compound  symmetry  system  method  remark  result  experiment
Mg₃SnO  Pm3̄m, #221  -  MACE-MPA-0 (machine-learned potential)  -  formation energy -1.13 eV/atom  -
TiMoN₂  R3̄m, #166  -  MACE-MPA-0 (machine-learned potential)  without LO-TO splitting  highest zone-center phonon 454 cm-1  -
Al3P2As  P3m1  on the lattice of Ga3P2As  HSE06@PBE  -  computed band gap 2.04 eV  -
ordered In₀.₂₅Ga₀.₇₅Se₀.₇₅S₀.₂₅  P3m1, #156  at 1.5 GPa  GW (G₀W₀@PBEsol)  -  computed band gap 1.44 eV  -
SrZnF₄  P4/mmm, #123  -  DFT-PBEsol  -  volume 13.0 Å³/atom  SrZnF4 (I41/a): volume 14.42 Å³/atom (diffraction)
HfCrN₂  P6̄m2, #187  -  r²SCAN+rVV10  doubtful: it includes the strain energy of another functional's geometry  formation energy -0.94 eV/atom  -
magnesium titanate  C2/m, #12  -  revPBE  doubtful: it includes the strain energy of another functional's geometry  formation energy -2.75 eV/atom  MgTiO3 (geikelite, R-3): formation enthalpy -3.2602 eV/atom (298.15 K)
ZnTlGe  P6₃mc, #186  -  DFT-PBEsol  -  density 7.815 g/cm³; mean distance to the nearest neighbour 2.600 Å; lattice constant a 4.215 Å; lattice constant c 9.456 Å; mean distance from the Zn site to its 9 nearest neighbours 3.083 Å  -
ScSr₂VO₆  P4/mmm, #123  -  DFT-PBE  -  lattice constant a 4.014 Å; lattice constant c 7.915 Å; density 4.780 g/cm³; mean distance to the nearest neighbour 2.098 Å; shortest distance from Sr to its first shell of neighbours 2.777 Å; longest distance from Sr to its first shell of neighbours 2.860 Å  -
NaYSeTe  R3m, #160  -  PET-MAD-S 1.6 (machine-learned potential)  -  elastic constant C44 20.09 GPa; Poisson's ratio (Hill average) 0.227; longitudinal speed of sound in a polycrystal 3.716 km/s; transverse speed of sound in a polycrystal 2.207 km/s; elastic Debye temperature 238.4 K  -
TiMoSe2Te2  P-6m2  +1.6% biaxial strain in the (0001) plane  PBE+D3(BJ)  -  lattice constant a 3.463 Å; lattice constant c 13.20 Å; density 6.745 g/cm³; mean distance to the nearest neighbour 2.656 Å; shortest distance from Ti to its first shell of neighbours 2.742 Å; longest distance from Ti to its first shell of neighbours 2.742 Å  -
alpha-CsPbI3  Pm-3m  -  DFT-PBEsol  -  computed band gap 1.20 eV  -
MnFeSeTe  Pmm2  -  r²SCAN+rVV10  -  magnetic moment 1.07 μB/atom  -
MnIrB₂P₂  P1, #1  at 4 GPa  DFT-PBE  -  computed band gap 0.00 eV  -
CrMnCl6  R3  -  DFT (LDA)  -  volume 19.4 Å³/atom  -
SnMoSe₄  P2₁/m, #11  +4.5% shear, axes [010] and [100]  PBE+D3(BJ)  -  density of states within about 0.4 eV of the Fermi level 0.356 states/eV per atom; energy relative to the unstrained cell 5.912 meV/atom; shear stress 1.810 GPa  -
MoPI  P6̄m2, #187  -  optB88-vdW  -  density of states within about 0.2 eV of the Fermi level 0.846 states/eV per atom; spin polarisation near the Fermi level 55.12 %; largest spin moment on one atom 1.672 μB  -
ordered Hf₀.₂₅Zr₀.₇₅Se₂  P4̄m2, #115  at 1 GPa  DFT (LDA)  -  lattice constant a 4.534 Å; lattice constant c 13.07 Å; density 6.698 g/cm³; mean distance to the nearest neighbour 2.642 Å; shortest distance from Hf to its first shell of neighbours 2.634 Å; longest distance from Hf to its first shell of neighbours 2.960 Å  -
thallium tantalum selenide  I4̄3m, #217  -  DFT-PBE  doubtful  hole mass (harmonic mean over directions) 0.806 m_e  -
KBiHf₂O₆  Amm2, #38  (100) biaxial strain, ε = +0.75%  DFT-PBEsol  -  lattice constant a 8.188 Å; lattice constant b 5.792 Å; lattice constant c 5.933 Å; density 8.274 g/cm³; mean distance to the nearest neighbour 2.130 Å; shortest distance from Hf to its first shell of neighbours 2.010 Å  -
Zr2Nb3C2N3  I4mm  -  DFT-PBE  -  lattice constant a 3.191 Å; lattice constant c 22.76 Å; density 7.556 g/cm³; mean distance to the nearest neighbour 2.224 Å  -
ordered In₀.₂₅Ga₀.₂₅Al₀.₅Sb  Pmm2, #25  -  DFT-r2SCAN  -  formation energy -0.24 eV/atom  -
Ni10Zn3Si3  Amm2  -0.75% biaxial strain in the (010) plane  DFT (LDA)  -  density of states within about 0.4 eV of the Fermi level 0.499 states/eV per atom  -
W₂Si₃C₅  R3m, #160  ε_[0001] = -1%, uniaxial  DFT-PBEsol  -  volume 11.2 Å³/atom  -